Simulation summary

Crystal  Space group  System  Theory  Remark  Ionization energy [eV]  lab value
monoclinic InGaSe2  Pm, No. 6  2D sheet, number of layers: 1  HSE06@PBE  -  6.35  -
GeS  R3m  sheet, 3 layers  LDA  doubtful  6.11  GeS (orthorhombic layered, Pnma): ionisation energy = 5.74 eV (XPS)
monoclinic KSbO2(001) surface  C2/c, No. 15  6.9 Å thin film  HSE06  -  5.19  -
tetragonal Pb4SSe3(110) surface  P4/mmm, No. 123  6.0 Å thin film  r2SCAN+rVV10  -  4.49  -
SnC  Pnnm  (001) surface, 3.5 Å film  PW91  -  4.19  -
GeS2  P42/nmc  sheet, 1 layer  LDA  -  5.75  -
rhombohedral antimony tritelluride (Sb2Te3)  R-3m, No. 166  2D sheet, N = 2 layers  RPBE+D3  -  4.54  -
InGaPAs  R3m  (11-20) surface, 4.1 Å film  revPBE+D3(BJ)  -  5.28  -
tetragonal YSc2InN4(100) surface  I4/mmm, No. 139  11.6 Å thin film  PBEsol  -  3.82  -
cubic germanium monotelluride(100) surface  Fm-3m, No. 225  6.0 Å thin film  PBEsol  -  4.05  -
WZ indium(III) phosphide(10-10) surface  -  3.6 Å thin film  PBE  -  5.18  InP (F-43m): ionisation energy = 5.75 eV
rhombohedral Al5P2As3(11-20) surface  R3m, No. 160  8.0 Å thin film  PBE  -  5.50  -